Simulation summary

Formula & Space group & Case & Method & Mean atomic volume [A^3/atom] & experimental value \\
\hline
monoclinic TiV2NbO8 & P2/m & at 2.5 GPa & LDA & 10.0 & - \\
BaZnPb2 & I4/mmm & - & SOGGA11 & 30.5 & - \\
L12 YPd3 & Pm-3m & - & rev-vdW-DF2 & 17.3 & volume = 16.74 Å³/atom (diffraction) \\
rhombohedral Co3NiS6 & R-3 & - & GGA-PBEsol & 14.0 & - \\